First-principles data

Crystal; Space group; System; Method; Remark; Result; experiment
Ba2Sr2Se3Te; I4/mmm; at 8 GPa; PBEsol; -; volume 29.9 Å³ per atom; -
PdGe3P4; I-42m; -; SevenNet-l3i5 (machine-learned potential); -; formation energy -0.12 eV per atom; -
V2MoO6; P-31m; in the unit cell of Nb2MoO6; r²SCAN; -; net magnetic moment 0.44 μB per atom; -
strontium zirconate; Cmcm; under 7.5 GPa pressure; HSE06+BSE; -; refractive index at 589 nm with excitons 2.163; -
Hf5WCo4; P4/mmm; -; PET-OMat-S (machine-learned potential); without LO-TO splitting; highest zone-center phonon frequency 185 cm⁻¹; -
Hf3ZrS6Se2; C2/m; -; rev-vdW-DF2; -; volume 22.8 Å³ per atom; -
DyCu3B2; P6/mmm; -; HSE06; -; "spin polarisation near the Fermi level -47.94 %; largest spin moment on one atom 4.842 μB"; -
Lu2PN2; I4/mmm; -; r²SCAN; -; density of states within about 0.2 eV of the Fermi level 0.370 states/eV per atom; -
cobalt phosphoselenide; P213; -; WC; -; volume 14.2 Å³ per atom; -
Ti2V2CN3; Cmmm; uniaxial [001] strain of +3.6%; r²SCAN; -; volume 9.4 Å³ per atom; -
ordered Ta2V3Ge0.5Si0.5; P-3m1; biaxial ε_∥ = +2%, (0001) plane; PET-OMAD-S (machine-learned potential); -; "energy relative to the unstrained cell 9.721 meV/atom; mean in-plane stress, positive in tension 5.227 GPa"; -
Pt3Ag5; Cmmm; -; EAM (force field); -; volume 15.6 Å³ per atom; -
Cu4In4Se7S; Imm2; -2.4% uniaxial strain along [010]; r²SCAN; -; "longest distance from In to its first shell of neighbours 2.615 Å; mean transverse strain 0.776 %"; -
Ta4Ni; I4/m; on the lattice of Ta4Pd; MGGAC; -; density of states within about 0.2 eV of the Fermi level 1.056 states/eV per atom; -
NpRh2Ge2; I4/mmm; uniaxial [001] strain of +4.5%; LDA; -; volume 16.9 Å³ per atom; -
MnCoGe; I4mm; -; r²SCAN; doubtful: it relaxed to a cell whose proportions differ from the given one's by over 8%; "elastic constant C12 107.6 GPa; elastic constant C13 89.02 GPa; elastic constant C33 158.0 GPa; elastic constant C44 74.85 GPa; largest spin moment on one atom 3.680 μB; orbital moment of the most magnetic element 0.013 μB"; MnCoGe (hexagonal Ni2In-type, P63/mmc): ordered moment 2.4 μB (for Mn, NMR)
C12H30I4N2; C2/m; under 1.5 GPa pressure; HISS+SOC; -; calculated smallest direct gap 2.999 eV; -
Ti3STe5; P3m1; biaxial ε_∥ = +2%, (0001) plane; HSE06+D3(BJ); -; calculated band gap 0.00 eV; -
urea phase IV (CH4N2O); -; under 1 GPa pressure; r2SCAN+D3(BJ); -; calculated band gap 6.06 eV; -
Hf4GaGeB2; P-6m2; on the lattice of Hf4GaGeC2; r²SCAN; -; "mean distance to the nearest neighbour 2.438 Å; mean distance from the B site to its 6 nearest neighbours 2.303 Å"; -
lead tetrabromide; C2/c; under 8 GPa pressure; mBEEF; -; hole mass (harmonic mean over directions) 0.534 m_e; -
BaNiS2O8; R-3; on the lattice of BaNiSe2O8; LDA; -; net magnetic moment 0.17 μB per atom; -
indium selenide chloride; Pmmn; -; rev-vdW-DF2; -; "onset of strong absorption (10 per μm) 2.284 eV; reflectance at 589 nm 28.53 %; refractive index at 589 nm 3.265; extinction coefficient at 589 nm 0.289; refractive index at 193 nm 1.812; extinction coefficient at 193 nm 1.653"; -
Al3As2Sb; P-3m1; -; LDA (VWN); -; calculated band gap 0.00 eV; -